tetragonal SrAl$_2$ZrO$_6$ (space group I-42m) / MACE-MPA-0 (machine-learned potential) / volume 10.5 Å³ per atom
wurtzite InSb / DFT (LDA) / volume 33.7 Å³ per atom [lab value: InSb (F-43m): volume 33.98 Å³/atom (diffraction)]